Calculated properties

| crystal | symmetry | case | functional | result | measured |
|---|---|---|---|---|---|
| YTeCl | - | sheet, on the lattice of BiTeCl | PBEsol | calculated lowest direct band-gap energy E_dir 2.309 eV | - |
| Y2Cr2B3 | C2/m | - | PBEsol+DMFT | largest lasting magnetic moment of any d shell in the paramagnetic regime 0.357 μ_B; max. d-shell μ_inst 1.951 μ_B; quasiparticle mass enhancement 1.280 | - |
| Al3Ni2Ru | No. 123 | - | PBEsol | N(E) within ~0.2 eV of EF 0.372 states/eV per atom | - |
| Ca2N2Br | C2/c | - | BLYP | calculated E_gap 0.00 eV | - |
| ThSi2-type yttrium disilicide | No. 141 | (001) plane strained biaxially by +2.4% | HSE06 | volume per atom 19.3 Å³/atom | unstrained YSi2 (P6/mmm): volume = 17.53 Å³/atom (diffraction) |
| Au2BaGe | No. 194 | - | r2SCAN | enthalpy of formation -0.51 eV/atom | - |
| U3Si | I4/mmm | - | PBEsol | vt (polycrystal) 2.491 km/s; Debye characteristic temperature from elastic data 311.5 K | - |
| Pd5YCdAsP | No. 99 | - | r2SCAN | N(E) within ~0.2 eV of EF 0.249 states/eV per atom | - |